compound	symmetry	functional	result	experimental value
alpha-Sn	Fd-3m	r2SCAN	density of states within about 0.2 eV of the Fermi level 0.029 states/eV per atom; shear modulus (Hill average) 25.37 GPa; Young's modulus (Hill average) 63.73 GPa; elastic constant C11 67.48 GPa; elastic constant C12 31.56 GPa; elastic constant C44 31.98 GPa	C11 = 69 GPa (inelastic neutron scattering), C12 = 29 GPa (diamond), C44 = 36.2 GPa (inelastic neutron scattering); Sn (I41/amd): shear modulus = 20 GPa; Sn (β, I41/amd): Young's modulus = 50 GPa (298 K)
CaF<sub>2</sub> (calcium fluoride)	Pnnm, No. 58	r2SCAN	mean electron effective mass 0.60 electron masses	-